Simulation summary

CaLa2Te3 (space group P-3m1, trigonal) by HSE06 (remark: without LO-TO splitting) → top optical phonon 166 cm-1
Hf5Si (space group R32, rhombohedral) by PBEsol (remark: without LO-TO splitting) → top optical phonon 320 cm-1
SrPb2Te3 (space group P-3m1) by PET-OMAD-S (machine-learned potential) (remark: without LO-TO splitting) → top optical phonon 133 cm-1
Pb5C4Ge (space group I-4m2, tetragonal), +1% biaxial strain in the (001) plane by PET-OMat-S (machine-learned potential) (remark: without LO-TO splitting) → top optical phonon 483 cm-1
Hf2Ti2CN3 (space group Pmm2) by PBEsol (remark: without LO-TO splitting) → top optical phonon 665 cm-1
SnGeSi6 (space group Pm, monoclinic), +2.25% shear strain between [100] and [001] by LDA (remark: without LO-TO splitting) → top optical phonon 500 cm-1
Nb2RuCu (space group Fm-3m, cubic) by r2SCAN (remark: without LO-TO splitting) → top optical phonon 168 cm-1
Hg3ZnSe2Te2 (space group R3m, rhombohedral) by PBEsol (remark: without LO-TO splitting) → top optical phonon 183 cm-1
Ag2AuIn (space group F-43m, cubic) by PBEsol (remark: without LO-TO splitting) → top optical phonon 138 cm-1
In2AlNAs2 (space group P3m1, trigonal) by LDA (remark: without LO-TO splitting) → top optical phonon 678 cm-1
CoCuGa2 (space group I-4m2) by PBEsol (remark: without LO-TO splitting) → top optical phonon 238 cm-1
Nb11Os (space group Immm, orthorhombic) by PBEsol (remark: without LO-TO splitting) → top optical phonon 242 cm-1
TiRu3C (space group Pm-3m, cubic) by PBEsol (remark: without LO-TO splitting) → top optical phonon 599 cm-1
B2Al4AsSb5 (space group P3m1, trigonal), +2.25% shear strain between [0001] and [1-100] by r2SCAN (remark: without LO-TO splitting) → top optical phonon 545 cm-1
CrB-type YSi (space group Cmcm) by r2SCAN (remark: without LO-TO splitting) → top optical phonon 337 cm-1
α-cristobalite germanium oxide (space group P4_12_12, tetragonal) by PBEsol (remark: without LO-TO splitting) → top optical phonon 909 cm-1; vs experiment: GeO2 (rutile, P42/mnm): highest zone-centre phonon 870 cm⁻¹ (B2g Raman)
BeCd4Te5 (space group I-4), at 2 GPa by r²SCAN+D3(BJ) (remark: without LO-TO splitting) → top optical phonon 447 cm-1
CsInW2O8 (space group P-3m1, trigonal), -1% biaxial strain in the (10-10) plane by PBEsol (remark: without LO-TO splitting) → top optical phonon 1002 cm-1
GeSb2SeTe3 (space group R3m, rhombohedral) by vdW-DF2 (remark: without LO-TO splitting) → top optical phonon 167 cm-1
Cs2K3NaH4F2 (space group C2), +1.5% biaxial strain in the (001) plane by r2SCAN (remark: without LO-TO splitting) → top optical phonon 885 cm-1
Tl2HgSiSe4 (space group I-42m), +3% biaxial strain in the (100) plane, other dimensions held by PET-OMat-S (machine-learned potential) (remark: without LO-TO splitting) → top optical phonon 378 cm-1
Sn2GeSe3 (space group P3m1, trigonal), -0.8% biaxial strain in the (11-20) plane by r2SCAN (remark: without LO-TO splitting) → top optical phonon 185 cm-1
MgTi2Au3 (space group P4/mmm, tetragonal) by r2SCAN (remark: without LO-TO splitting) → top optical phonon 241 cm-1
delafossite copper(I) aluminate (space group R-3m, rhombohedral), +1.6% uniaxial strain along [11-20], other dimensions held by PBEsol (remark: without LO-TO splitting) → top optical phonon 743 cm-1; vs experiment: unstrained CuAlO2 (delafossite, R-3m): highest zone-centre phonon 767 cm⁻¹ (powder, Raman spectroscopy)
ZrS2Br2 (space group C2/m, monoclinic) by rVV10 (remark: without LO-TO splitting) → top optical phonon 516 cm-1
Pt2Zn4AlSi (space group P-6m2, hexagonal) by PBEsol (remark: without LO-TO splitting) → top optical phonon 388 cm-1
SiGe (space group P-6m2, hexagonal), +1.2% shear strain between [0001] and [11-20] by HSE06 (remark: without LO-TO splitting) → top optical phonon 475 cm-1; vs experiment: Si0.5Ge0.5 (diamond-type random alloy, Fd-3m): highest zone-centre phonon 490 cm⁻¹ (film, 300 K, Raman scattering)
RbAcTe2 (space group P6_3/mmc, hexagonal), on the lattice of CsAcTe2 by PBEsol (remark: without LO-TO splitting) → top optical phonon 131 cm-1
HfRh2Fe (space group P4/mmm, tetragonal) by r2SCAN (remark: not the ground state; without LO-TO splitting) → top optical phonon 225 cm-1
Ca2MgO3 (space group P-3m1, trigonal) by PBEsol (remark: without LO-TO splitting) → top optical phonon 556 cm-1
KTlSn2Br6 (space group R3) by PBEsol (remark: without LO-TO splitting) → top optical phonon 149 cm-1
In4PAsSb2 (space group R3m, rhombohedral), at 1 GPa by r2SCAN (remark: without LO-TO splitting) → top optical phonon 305 cm-1